First-principles data

orthorhombic Hg3SeTe2 (space group Imm2) | LDA (remark: doubtful: it includes the strain energy of another functional's geometry) | formation energy -0.13 eV atom⁻¹
tetragonal Sn5MgSe6 (space group P4mm) | rev-vdW-DF2 | formation energy -0.42 eV atom⁻¹
trigonal VTaNbC3 (space group P3m1) | PBEsol | formation energy -0.58 eV atom⁻¹
tetragonal FeCoNi (space group I4mm) | PBE | formation energy 0.04 eV atom⁻¹
CaV9Rh (space group P63/mmc) | PBE | formation energy 0.32 eV atom⁻¹
tetragonal ordered AlP0.5As0.5 (space group P-4m2) | LDA | formation energy -0.56 eV atom⁻¹
tetragonal Ge2VO4 (space group P42/mbc) | PBE+U | formation energy -1.96 eV atom⁻¹
tetragonal Fe6CoPt (space group P4/mmm) | r2SCAN (remark: doubtful: it includes the strain energy of another functional's geometry) | formation energy -0.16 eV atom⁻¹
Ta4WTiC6 (space group P3m1) | PBE | formation energy -0.57 eV atom⁻¹
LaGeAlTiO6 (space group F-43m) | PBE | formation energy -2.67 eV atom⁻¹
tetragonal Ni2SiAl (space group P4/mmm) | LDA | formation energy -0.58 eV atom⁻¹
rhombohedral ordered HTa0.5Nb0.5O3 (space group R3) | revPBE (remark: doubtful: it includes the strain energy of another functional's geometry) | formation energy -1.90 eV atom⁻¹
low-cristobalite AlPO4 | SevenNet-0 (machine-learned potential) | formation energy -2.70 eV atom⁻¹ [experiment: AlPO4 (berlinite, hexagonal, P3121): formation enthalpy -1734 kJ/mol (298 K)]
Li2CrOF4 (space group Cmcm) | PBE+U | formation energy -2.85 eV atom⁻¹
BiSb3SeTe5 (space group Cm) | PBEsol+D3 (remark: doubtful: it includes the strain energy of another functional's geometry) | formation energy -0.12 eV atom⁻¹
monoclinic LaTi2RuO6 (space group Cm) | SevenNet-l3i5 (machine-learned potential) (remark: doubtful) | formation energy -2.41 eV atom⁻¹
tetragonal AgZn (space group P4/mmm), P4/mmm before relaxation | revPBE+D3(BJ) | formation energy -0.06 eV atom⁻¹ [experiment: AgZn (Pm-3m): formation enthalpy -13 kJ/mol, or -0.068 eV/atom]
hexagonal HfMoN2 (space group P-6m2) | PET-MAD-S 1.6 (machine-learned potential) | formation energy -1.07 eV atom⁻¹
monoclinic Hf2Ti3CN4 (space group C2/m) | LDA | formation energy -1.94 eV atom⁻¹
MoRu (space group R-3m) | PET-OMat-S (machine-learned potential) | formation energy 0.13 eV atom⁻¹
rhombohedral PbCdSTe (space group R3m) | PBE | formation energy -0.40 eV atom⁻¹
cubic BaCl2 | optB88-vdW (remark: doubtful: it includes the strain energy of another functional's geometry) | formation energy -2.85 eV atom⁻¹ [experiment: BaCl2 (Pnma): formation enthalpy -205.6 kcal/mol, or -2.972 eV/atom (298 K)]
tetragonal ordered W0.5Mo0.5GeSi (space group P4mm) | SCAN | formation energy -0.20 eV atom⁻¹
Nb3Co3Ge2Si (space group P-62m) | r2SCAN (remark: doubtful: it includes the strain energy of another functional's geometry) | formation energy -0.43 eV atom⁻¹
tetragonal SrFe2As2 (space group I4/mmm) | PBEsol | formation energy -0.60 eV atom⁻¹
rhombohedral CaPbF4 (space group R-3m) | SevenNet-l3i5 (machine-learned potential) | formation energy -3.19 eV atom⁻¹
orthorhombic TiTaNiAl9 (space group Fmm2) | PBE | formation energy -0.26 eV atom⁻¹
rhombohedral ordered Sc0.5Al0.5N (space group R3m) | PET-OMat-S+D3(BJ) (machine-learned potential) | formation energy -1.53 eV atom⁻¹
monoclinic ordered Sn0.5Ge0.5Se0.5Te0.5 (space group Pm) | LDA (remark: doubtful: it includes the strain energy of another functional's geometry) | formation energy -0.19 eV atom⁻¹
hexagonal GeSb2Te4 | LDA | formation energy 0.00 eV atom⁻¹ [experiment: formation enthalpy -79.14 kJ/mol (layered tetradymite-like, 298 K, silver-saturated, extrapolated from 455-505 K, EMF of galvanic cells)]
ZrSn2S6, ultrathin sheet | PBE | formation energy -0.73 eV atom⁻¹
monoclinic Ba4Fe6ReO16 (space group C2) | PBE+U | formation energy -2.25 eV atom⁻¹